With r2SCAN, we obtain for Fr2C2O4·H2O (space group C2/c) a volume of 17.4 Å³ per atom.
Calculations on Sc3AuSi3 (space group Pnma) with r2SCAN yield a volume of 17.7 Å³ per atom.
With r2SCAN+U, we obtain for CrV2MoO6 (space group R3) a volume of 10.5 Å³ per atom.
With r2SCAN+rVV10, we obtain for Ca2CI (space group P2/m) a volume of 26.8 Å³ per atom.
With r2SCAN+rVV10, we obtain for Li3AmBr6 (space group C2) a volume of 26.2 Å³ per atom.
With r2SCAN, we obtain for CaNiGeN (space group P4/nmm) a volume of 14.7 Å³ per atom.
Calculations on NpNF (space group Pmmn) with r2SCAN yield a volume of 14.5 Å³ per atom.
With r2SCAN, we obtain for Na2CdInO4 (space group P2/m) a volume of 12.6 Å³ per atom.
Calculations on La2FeN3 (space group Immm) with r2SCAN yield a volume of 14.9 Å³ per atom.
With r2SCAN+rVV10, we obtain for LaCmCl6 (space group P-6) a volume of 25.4 Å³ per atom.
With r2SCAN+rVV10, we obtain for ZnBeTe2 (space group Cm) a volume of 25.1 Å³ per atom.
With r2SCAN+rVV10, we obtain for KCaInCl4 (space group I4mm) a volume of 31.1 Å³ per atom.
With r2SCAN+rVV10, we obtain for Sr4GaSb4 (space group P42/nmc) a volume of 34.4 Å³ per atom.
With r2SCAN, we obtain for MgZr2Se4 (space group P2/m) a volume of 22.9 Å³ per atom.
Calculations on VNiGa (space group P-62m) with r2SCAN yield a volume of 12.8 Å³ per atom.
Calculations on V3O7(OH) (space group P2_1/m) with r2SCAN+rVV10 yield a volume of 10.9 Å³ per atom.
Calculations on Ni3Au2Ga2 (space group R-3m) with r2SCAN yield a volume of 13.9 Å³ per atom.
With r2SCAN+rVV10, we obtain for Cs3LaU2Se9 (space group P-3m1) a volume of 33.7 Å³ per atom.
With r2SCAN, we obtain for MgPt2Al9 (space group I4_1/amd) a volume of 16.6 Å³ per atom.
Calculations on La2MgGe (space group P4/mmm) with r2SCAN yield a volume of 28.6 Å³ per atom.
Calculations on NiPdAu2Bi6 (space group P2_1/c) with r2SCAN+rVV10 yield a volume of 24.6 Å³ per atom.
Calculations on GdZn3 (space group Cmcm) with r2SCAN yield a volume of 18.3 Å³ per atom.
With r2SCAN, we obtain for CoTi3S6 (space group P6_322) a volume of 17.2 Å³ per atom.
Calculations on TlSi3As3 (space group Pbam) with r2SCAN+rVV10 yield a volume of 24.5 Å³ per atom.
With r2SCAN+rVV10, we obtain for C15H13ClN2O2 (space group P-1) a volume of 9.7 Å³ per atom.
Calculations on CrO3 (space group Pnma) with r2SCAN+rVV10 yield a volume of 13.6 Å³ per atom. Measurements on CrO3 (Ama2) find a volume of 14.71 Å³/atom (diffraction).
Calculations on Ni4IrPd (space group P4/mmm) with r2SCAN yield a volume of 12.1 Å³ per atom.
With r2SCAN, we obtain for YCoRuB2 (space group I-4m2) a volume of 13.1 Å³ per atom.
Calculations on dimanganese arsenide (Mn2As) (space group Pnma) with r2SCAN yield a volume of 15.3 Å³ per atom. As measured, Mn2As (P4/nmm) has a volume of 14.86 Å³/atom (diffraction).
Calculations on Sr2BiCu3O6 (space group P4/mmm) with r2SCAN yield a volume of 14.2 Å³ per atom.
With r2SCAN, we obtain for Ta6Nb5Al (space group Immm) a volume of 17.8 Å³ per atom.
With r2SCAN+U, we obtain for Hg3UTe2Br6 (space group C2/m) a volume of 35.7 Å³ per atom.